Computed values

1. orthorhombic HgSe2Y4 in Cmcm, #63: r2SCAN+rVV10 shear modulus 32 GPa, Young's modulus 85 GPa
2. orthorhombic Si4Zr5 in Pnma, #62: r²SCAN shear modulus 85 GPa, Young's modulus 212 GPa
3. monoclinic As2Zn in P21/c, #14: r2SCAN+rVV10 shear modulus 35 GPa, Young's modulus 88 GPa
4. In2TeS2 in I41md: r²SCAN net magnetic moment 0.00 μB per atom
5. monoclinic MoO4Zr in P2/c, #13: r2SCAN+U+rVV10 (remark: the magnetic order is undecided) largest atomic moment 1.11 μB, magnetisation 0.32 T, lead of parallel spins over the best other order 0.0 meV per magnetic atom
6. orthorhombic CuSc3 in Pnma, #62: r2SCAN+rVV10 formation energy -0.13 eV per atom
7. orthorhombic AsSbSe3 in Pnma, #62: HSE06 calculated band gap 0.97 eV
8. MgSiTeO6 in P-31c: HSE06 calculated least direct gap 5.55 eV, calculated band gap with spin-orbit coupling 5.41 eV, density 4.98 g/cm³, energy above competing phases 51 meV/atom
9. rhombohedral Nb3Sn2Ti3 in R32, #155: r²SCAN volume 18.3 Å³ per atom
10. triclinic AsNiO3 in P1, #1: HSE06 calculated least direct gap 4.36 eV, density 5.01 g/cm³, energy above competing phases 40 meV/atom
11. CaCo15(CO3)16 in R-3: r2SCAN+U formation energy -1.58 eV per atom
12. orthorhombic MoTaW in Fmm2, #42: r²SCAN formation energy -0.08 eV per atom
13. tetragonal Ba24GeO40Si7 in I-4m2, #119: r2SCAN0 calculated band gap 6.01 eV
14. orthorhombic Pd6Pr3Sb5 in Pmmn, #59: r²SCAN density 8.98 g/cm³, energy above competing phases -15 meV/atom, states at Fermi level 0.43 per eV per atom
15. TaMn in Pm-3m, (110) surface, no spin: r²SCAN work function 4.73 eV
16. rock-salt ScN in Fm-3m, (100) surface: BEEF-vdW, on RPBE's structures adsorption energy of O by BEEF-vdW 0.92 eV
17. Sn2Te5 in C2/m: r2SCAN+rVV10 volume 35.0 Å³ per atom
18. kusachiite (Bi2CuO4): GGA-PBEsol formation energy -1.08 eV per atom
19. Tb3GaTe2 in C2/m: r2SCAN+rVV10 shear modulus 37 GPa, Young's modulus 92 GPa
20. orthorhombic B2Fe6Ga in Immm, #71: r2SCAN, harmonic lowest optical phonon at Γ (negative if imaginary) by r2SCAN 78 cm⁻¹, highest phonon at Γ without the LO shift by r2SCAN 819 cm⁻¹, lowest phonon among the waves that double the cell (negative if imaginary) by r2SCAN 63 cm⁻¹, most imaginary phonon (negative, or 0 if there is none) by r2SCAN 0 cm⁻¹, top of the phonon spectrum by r2SCAN 821 cm⁻¹, mean phonon frequency by r2SCAN 275 cm⁻¹
21. monoclinic O4Y2 in C2/m, #12: r2SCAN (on a learned potential's structures, which DFT didn't relax again where its forces were small, with any size correction from that potential's own relaxations) migration barrier for interstitial Cu along the easiest path 1.231 eV
22. tetragonal Pd2Si2Y(116) in I4/mmm, #139: GGA-PBEsol surface energy 1.62 J/m²
23. Cd2Zn2Te3Se in C2: HSEsol formation energy -0.61 eV per atom
24. Sr3Fe2O5 in Immm: r²SCAN largest atomic moment 3.30 μB, magnetisation 0.00 T, lead of parallel spins over the best other order -121 meV per magnetic atom [experiment: ordered moment 2.76 μB (for Fe, 1.4 K, neutron powder diffraction)]
25. In3GaBi4 in P-43m: r2SCAN+rVV10 net magnetic moment 0.00 μB per atom
26. tetragonal GeO4Sn(110) in I41md, #109: r²SCAN surface energy 1.18 J/m²
27. monoclinic SbSn3Te6 in P21/m, #11: r2SCAN+rVV10 net magnetic moment 0.00 μB per atom
28. orthorhombic B4CaS7 in Pmn21, #31: r²SCAN formation energy -0.78 eV per atom
29. tetragonal Co2Ga4Mn(112) in P4/mmm, #123: r²SCAN (remark: on (112), next to Co and Ga) energy of NH3's fragments side by side in r2SCAN -0.97 eV
30. SrLu2O4 in Cmcm: the study of doping limits (r2SCAN, against HSE06's band edges) n-type doping limit below the conduction-band bottom -0.27 eV, p-type doping limit above the valence-band top 0.85 eV
31. monoclinic CaO9Zr4 in C2/m, #12: r²SCAN net magnetic moment 0.00 μB per atom
32. tetragonal La3N6Ta2 in I4/mmm, #139: r²SCAN elongation of the equilibrium shape 1, flatness of the equilibrium shape 1.16, share of the equilibrium shape on its main form of face 33 %, mean surface energy of the equilibrium shape 1.324 J/m², formation energy of a 5 nm particle -1.479 eV per atom, sphericity of the equilibrium shape 0.92